* 14H polytype of PbI₂, freestanding sheet, 4-layer: rVV10 theoretical smallest direct gap 2.075 eV [experimental value: PbI2 (R-3m): band gap 2.98 eV (film, 1 layer, scanning tunnelling spectroscopy)]
* Sb₂SSeTe [Cm, no. 8]: r2SCAN+D4 theoretical smallest direct gap 0.496 eV